Calculated properties

r2SCAN+rVV10 run on Tl3InSb2Se6 (space group C2/m, no. 12) finished: ΔH_f = -0.47 eV/atom
DFT-r2SCAN run on IrPdAl2 (space group P4/mmm, no. 123) finished: real permittivity ε′ at 633 nm = -1.1, imaginary part of the relative permittivity at 633 nm = 13
DFT-r2SCAN run on Na2MnIr2S6 (space group C2/m, no. 12) finished: density-of-states mass of conduction electrons = 6.7 mₑ, effective DOS N_c (T = 300 K) = 4.3e+20 cm^-3, ΔE to next CB (same spin) = 0.12 eV, hole effective mass = 1.1 mₑ, density of states effective mass of holes = 1.4 mₑ, effective density of states for holes at room temperature = 4.2e+19 cm^-3
r2SCAN+rVV10 run on ytterbium oxychloride (space group R-3m, no. 166) finished: net spin moment = 0.33 μB/atom [lab value: saturation moment per atom 0.5667 μB (layered trigonal R-3m, single crystal, in a saturating field, in the basal plane, 1.8 K, vibrating sample magnetometry)]
r2SCAN shifted to the HSE06 gap run on YTiSbO6 (space group P-31c) finished: photon energy hν at the 1 per micron onset of direct absorption = 4.93 eV, calculated absorption threshold measured from the band-gap energy = 0.18 eV, photon energy hν at the 10 per micron onset of direct absorption = 5.07 eV, absorption coefficient at 589 nm from direct transitions = 0.00 per μm, ideal solar cell efficiency for a 0.5 μm thick absorber with direct absorption only = 0.0 %
DFT-r2SCAN run on Sr3Ni4Sn4 (space group I-43m, no. 217) finished: net spin moment = 0.18 μB/atom
r2SCAN+U run on Ni3TeO6 (space group P21/c) finished: volume per atom = 10.3 A^3/atom [lab value: Ni3TeO6 (R3): volume 10.34 Å³/atom (diffraction)]
DFT-r2SCAN run on PdAg5Zn6 (space group Immm, no. 71) finished: average Bader volume of Pd = 17.9 Å^3, average Bader volume of Ag = 17.7 Å^3, average Bader volume of Zn = 12.8 Å^3
DFT-r2SCAN run on HfMnIr2 (space group Fm-3m, no. 225) finished: magnetic polarization J = 0.92 T, spin polarization P at the Fermi energy = 78 %
r2SCAN+rVV10 run on NbNiTeSe (space group Pmna, no. 53) finished: reflectivity at 450 nm = 40 %, reflectivity at 550 nm = 43 %, reflectivity at 633 nm = 41 %, reflectivity at 650 nm = 41 %
r2SCAN+rVV10 run on ThS2Cl2 (space group C2/m) finished: electron m* at 3° relative to [10−1] = 0.73 mₑ, electron m* at 5° relative to [101] = 1.9 mₑ, effective electron mass in the b direction = 2.7 mₑ
r2SCAN+rVV10 run on C9H6O3OsTe (space group P21/c) finished: volume per atom = 12.9 A^3/atom